DFT results

tetragonal Sr2Ag2TeSeF2 (space group P4mm) / r2SCAN / nearest-neighbour Sr–F distance 2.50 Å / nearest-neighbour Ag–Se distance 2.79 Å / nearest-neighbour Ag–Te distance 2.89 Å
cubic Rb2AgFeCl6 (space group Fm-3m) / r2SCAN+U+rVV10 / electric field gradient Vzz at Rb -0.04 ×10²¹ V/m² / EFG asymmetry parameter η at the Rb site 0.00 / absolute value of eQV_zz/h at the rubidium nucleus 0.130 MHz / highest pure quadrupole resonance frequency of rubidium 0.065 MHz / electric field gradient Vzz at Ag 0.103 ×10²¹ V/m² / EFG asymmetry parameter η at the Ag site 0.00
KTlCoCl4 (space group P21/m) / r2SCAN+U+rVV10 / electron effective mass 33.00 m_e
cubic Cr4Al13Ge4 (space group F-43m) / r2SCAN / Bader volume averaged over Cr sites 19.0 Å3 / Bader volume averaged over Al sites 12.6 Å3 / Bader volume averaged over Ge sites 22.5 Å3
monoclinic TlYSi2O6 (space group C2/c) / r2SCAN shifted to the HSE06 gap / E_onset (direct absorption, α = 1/μm) 5.50 eV / calculated optical absorption onset relative to Eg 0.08 eV / E_onset (direct absorption, α = 10/μm) 5.55 eV / direct optical absorption coefficient α at λ = 589 nm 0.00 per μm / photovoltaic efficiency limit of a 0.5 μm film from direct optical transitions 0.0 %
hexagonal DyAuSn (space group P63mc) / r2SCAN / lightness in the CIE L*a*b* color space 80 / a* value -1 / CIELAB b* (+ yellow, − blue) 0.00 / metric chroma C*ab 1
rhombohedral Sr3Th3UN8 (space group R-3m) / r2SCAN / n(Th 6d) per atom summed over filled states 1.8 / centroid of the occupied Th 6d PDOS (E_VBM = 0) -2.14 eV / n(Th 5f) per atom summed over filled states 0.7 / centroid of the occupied Th 5f PDOS (E_VBM = 0) -1.30 eV / n(U 6d) per atom summed over filled states 2.0 / centroid of the occupied U 6d PDOS (E_VBM = 0) -2.48 eV
rhombohedral Sr3La3ScTe8 (space group R-3m) / r2SCAN+rVV10 / intraband plasma frequency 2.50 eV / root-mean-square Fermi velocity 4.89 ×10⁵ m/s / ρλ 39.0 ×10⁻¹⁶ Ω m² / ωp,min 2.39 eV / ħω_p (max) 2.55 eV / resistivity–mean free path product along the best axis 38.1 ×10⁻¹⁶ Ω m²
cubic TlCu3Co4O12 (space group Im-3) / r2SCAN+U / atomic volume 9 A^3/atom
orthorhombic Sr3Au4Ge4 (space group Immm) / r2SCAN / hyperbolic bandwidth 0.00 eV / mean imaginary dielectric constant ε₂ due to interband transitions at wavelengths of 800 to 2500 nm 39
RbICl6 (space group C2/c) / r2SCAN+rVV10 / mh* at 12° from [101] 1.3 m_e / mh* at 12° from [10−1] 2.0 m_e / hole eff. mass (b direction) 2.4 m_e
BaLaAl (space group Imm2) / r2SCAN / largest magnetic moment from the spin density integrated over an atomic sphere 0.18 μ_B
orthorhombic LaZn (space group Pnma) / r2SCAN / formation energy per atom -0.3 eV/atom [measured: LaZn (Pm-3m): formation enthalpy -59.99 kJ/mol, or -0.3109 eV/atom (powder, 298 K, solution calorimetry in liquid tin)]
tetragonal ordered Ta0.2Nb0.8Mo (space group P4/mmm) / r2SCAN / average partial charge on tantalum by Bader partitioning 0.55 e / average partial charge on niobium by Bader partitioning 0.57 e / average partial charge on molybdenum by Bader partitioning -0.57 e
monoclinic PbHf3O8 (space group P2) / r2SCAN + SOC / valence-band spin splitting 7 meV / SOC-induced conduction-band spin splitting 0.00 meV / spin-splitting strength α in the conduction band 0.07 eV Å
hexagonal CaZnGe (space group P63/mmc) / r2SCAN / nearest-neighbour Zn–Ge distance 2.44 Å / nearest-neighbour Ca–Ge distance 3.21 Å / nearest-neighbour Ca–Zn distance 3.23 Å
orthorhombic NbAu (space group Cmme) / r2SCAN / hyperbolic bandwidth 0.00 eV / mean imaginary dielectric constant ε₂ due to interband transitions at wavelengths of 800 to 2500 nm 36
tetragonal ordered Zr0.2Ti0.8Mn (space group P4/mmm) / r2SCAN / volume-normalized absorption cross section of a small nanosphere in water (400–700 nm) 14 μm²/μm³ / volume-normalized absorption cross section of a small nanosphere in water (700–1350 nm) 6.4 μm²/μm³
Ag2RuCl6 (space group P-1) / r2SCAN+rVV10 / mh* at 5° from [10−1] 2.1 m_e / mh* (21° from b*) 2.8 m_e / mh* at 3° from [111] 25 m_e
rhombohedral Cs2Cu2IrO6 (space group R-3m) / r2SCAN+U / lightness in the CIE L*a*b* color space 64 / a* value -12 / CIELAB b* (+ yellow, − blue) 17 / metric chroma C*ab 21
tetragonal V2RhPd (space group P4/mmm) / r2SCAN + SOC / magnetocrystalline anisotropy K 0.33 MJ/m³ / MAE 0.057 meV per magnetic atom
HfZrAl2 (space group Amm2) / r2SCAN / elastic modulus c11 216 GPa / elastic modulus c12 99.4 GPa / elastic modulus c13 53.8 GPa / elastic modulus c22 174 GPa / elastic modulus c23 68.4 GPa / elastic modulus c33 246 GPa
tetragonal BaTbMn2O5 (space group P4/nmm) / r2SCAN+U / highest spin magnetic moment μ_spin in any atom-centred sphere with 4f moments left out 3.87 μ_B
trigonal SrBiOsO6 (space group P-31c) / r2SCAN / N(EF) 0.43 per eV per atom
C20H18CdN2O10 (space group P-1) / r2SCAN+rVV10 / atomic volume 10 A^3/atom
La(SeO3)F (space group P21/m) / r2SCAN / splitting of the top two valence bands 0.00 eV
Ag3AsSe4 (space group P-43m) / r2SCAN+rVV10 / average partial charge on silver by Bader partitioning 0.34 e / average partial charge on arsenic by Bader partitioning 0.66 e / average partial charge on selenium by Bader partitioning -0.42 e
CePdBi (space group F-43m) / HSE06 / calculated bandgap energy 0.5 eV
monoclinic Li4MnOF5 (space group C2/m) / r2SCAN+U shifted to the HSE06 gap / static refractive index n(0) 1.56 / optical dielectric constant 2.42 / refractive index n (λ = 589 nm) 1.58 / long-wavelength birefringence 0.259 / refractive-index anisotropy at 589 nm 0.291 / νd 35
orthorhombic Sr4Pt3Ge (space group Pmm2) / r2SCAN / wavelength of the reflectance dip 410 nm / minimum reflectance of the dip 37 %
Ca3YNi8 (space group R3m) / r2SCAN / shear modulus of elasticity 42.8 GPa / elastic modulus (E) 113 GPa / Poisson's ratio ν 0.32 / density 6.24 g/cm^3 / bulk modulus of elasticity 107 GPa / universal elastic anisotropy index 0.22
monoclinic FeNb2Se4 (space group C2/m) / r2SCAN / atomic volume 20 A^3/atom